CdCN2 (space group R-3m), +0.8% biaxial strain in the (11-20) plane / HSE06 / unit cell dimension c 14.64 Å / density 4.682 g/cm^3 / average nearest-neighbor distance 1.517 Å / shortest N–neighbor distance in the first coordination shell 1.227 Å / first-shell N bond distance (max.) 1.227 Å / out-of-plane strain normal to (11-20) -0.879 % [experiment: unstrained CdCN2 (R-3m): a = 3.532, c = 14.555 Å (diffraction)]
GePTe3 (space group R-3) / rVV10 (remark: doubtful) / unit cell dimension c 21.31 Å / first-shell Te bond distance (max.) 2.667 Å
ordered Sn0.5Ge3.5C (space group I-4m2), +2% biaxial strain parallel to (100) / r2SCAN / unit cell dimension c 28.12 Å / density 5.503 g/cm^3 / average nearest-neighbor distance 2.271 Å / shortest Sn–neighbor distance in the first coordination shell 2.622 Å / first-shell Sn bond distance (max.) 2.626 Å / out-of-plane strain normal to (100) -1.283 %
Cs3KCu3Ag (space group Pmm2) / r2SCAN (remark: doubtful: two programs disagree under PBEsol) / unit cell dimension c 11.65 Å
SrCoF6 (space group R-3m), under uniaxial strain of +2.25% in the [1-100] direction / r2SCAN / unit cell dimension c 6.849 Å / density 4.260 g/cm^3 / average nearest-neighbor distance 1.943 Å / shortest F–neighbor distance in the first coordination shell 1.844 Å / first-shell F bond distance (max.) 1.848 Å / average transverse strain -0.730 %
MgSnF6 (magnesium hexafluorostannate) (space group R-3) / r2SCAN / unit cell dimension c 13.75 Å / density 3.981 g/cm^3 / average nearest-neighbor distance 1.971 Å [experiment: a = 5.31, c = 13.58 Å (LiSbF6 type)]
AsTeBr (space group P6_3mc) / rev-vdW-DF2 (remark: doubtful) / unit cell dimension c 12.77 Å
Co2HfSi2 (space group I4/mmm), +3% biaxial strain in the (100) plane / r2SCAN / unit cell dimension c 9.842 Å / density 8.644 g/cm^3 / average nearest-neighbor distance 2.359 Å / shortest Si–neighbor distance in the first coordination shell 2.227 Å / first-shell Si bond distance (max.) 2.395 Å / out-of-plane strain normal to (100) -2.300 %
Pd7In (space group I4/mmm), under uniaxial strain of +1% in the [100] direction / r2SCAN / unit cell dimension c 15.84 Å / density 11.56 g/cm^3 / average nearest-neighbor distance 2.776 Å / shortest Pd–neighbor distance in the first coordination shell 2.767 Å / first-shell Pd bond distance (max.) 2.821 Å / average transverse strain -0.438 %
LaAsO3 (space group R3m) / r2SCAN (remark: doubtful: two programs disagree under PBEsol) / unit cell dimension c 8.305 Å
ZnCN2 (zinc cyanamide) (space group R-3m), -2.4% biaxial strain parallel to (11-20) / PBEsol / unit cell dimension c 13.66 Å / density 4.268 g/cm^3 / average nearest-neighbor distance 1.445 Å / shortest C–neighbor distance in the first coordination shell 1.229 Å / first-shell C bond distance (max.) 1.229 Å / out-of-plane strain normal to (11-20) 2.728 %
SbF3 (antimony trifluoride) (space group Ama2) / HSE06+D3 (remark: doubtful: two programs disagree under rVV10) / unit cell dimension c 5.015 Å [experiment: a = 7.26, b = 7.46, c = 4.95 Å (diffraction, on the paper's own axes)]